- F3FeNa in Cmcm: MACE-MPA-0 (machine-learned potential) (remark: doubtful: it relaxed to a cell whose proportions differ from the given one's by over 8%) volume 12.8 Å³/atom; vs expt.: volume = 11.95 Å³/atom (300 K, diffraction)
- Hf2Si4TaW4Zr in Amm2, superlattice with a 1 + 1 repeat: r²SCAN volume 15.9 Å³/atom
- Al4Mg4SiZn in Pmma, superlattice with a 2 + 2 repeat: PBEsol volume 18.0 Å³/atom
- S2Zr in R-3m: LDA volume 21.5 Å³/atom